Simulation summary

[r2SCAN-L] W3Pt (Pm-3n): density of states within about 0.2 eV of the Fermi level = 0.932 states/eV per atom
[r²SCAN] W2Si3C5 (Imm2), [010] axis strained uniaxially by -3%: density of states within about 0.2 eV of the Fermi level = 0.374 states/eV per atom, energy relative to the unstrained cell = 10.30 meV/atom, uniaxial stress, positive in tension = -9.679 GPa
[LDA] gupeiite (Fe3Si): density of states within about 0.2 eV of the Fermi level = 0.848 states/eV per atom, mean Fermi velocity = 2.367 10⁵ m/s, spin polarisation near the Fermi level = -7.44 %, largest spin moment on one atom = 2.526 μB; vs experiment: ordered moment = 1.35 μB (DO3 ordered, for Fe, polarized neutron diffraction)
[r²SCAN] SnSi8C (R3m), P = 3 GPa (remark: doubtful): density of states within about 0.2 eV of the Fermi level = 0.108 states/eV per atom
[BEEF-vdW] ZrRh4Ga3 (R-3m): density of states within about 0.2 eV of the Fermi level = 0.567 states/eV per atom
[HSE] rutile-type WO2, under biaxial strain of +0.5% in the (100) plane: density of states within about 0.2 eV of the Fermi level = 0.154 states/eV per atom
[r²SCAN] MnCuS2 (R-3m) (remark: doubtful: it relaxed to a cell whose proportions differ from the given one's by over 8%): density of states within about 0.2 eV of the Fermi level = 0.372 states/eV per atom, mean Fermi velocity = 2.906 10⁵ m/s, spin polarisation near the Fermi level = 99.99 %, largest spin moment on one atom = 3.967 μB
[GGA-PBEsol] BaMg2Cd3 (P4/mmm), cell parameters taken from BaMg2Au3: density of states within about 0.2 eV of the Fermi level = 0.409 states/eV per atom
[GGA-PBEsol] Ga2AlNAs2 (P-3m1): density of states within about 0.2 eV of the Fermi level = 0.349 states/eV per atom
[r2SCAN+rVV10] LaCoAs (I4_1md), cell parameters taken from LaPtAs: density of states within about 0.2 eV of the Fermi level = 0.110 states/eV per atom, spin polarisation near the Fermi level = 15.66 %, largest spin moment on one atom = 1.565 μB
[GGA-PBEsol] Cu2GeS3 (Imm2), under biaxial strain of +3% in the (100) plane: density of states within about 0.2 eV of the Fermi level = 0.076 states/eV per atom, energy relative to the unstrained cell = 13.31 meV/atom, mean in-plane stress, positive in tension = 3.990 GPa
[r²SCAN] Ti6GaN (R-3): density of states within about 0.2 eV of the Fermi level = 0.832 states/eV per atom
[GGA-PBEsol] HfAgZn6 (P4/mmm): density of states within about 0.2 eV of the Fermi level = 0.296 states/eV per atom
[AM05] Cu6InSn2 (C2/m), on the lattice of Au6InSn2: density of states within about 0.2 eV of the Fermi level = 0.407 states/eV per atom
[HSE] Co4Pd3Mn2 (C2/m): density of states within about 0.2 eV of the Fermi level = 0.254 states/eV per atom, spin polarisation near the Fermi level = -19.13 %, largest spin moment on one atom = 3.997 μB
[HISS] HfTe (P-6m2): density of states within about 0.2 eV of the Fermi level = 0.072 states/eV per atom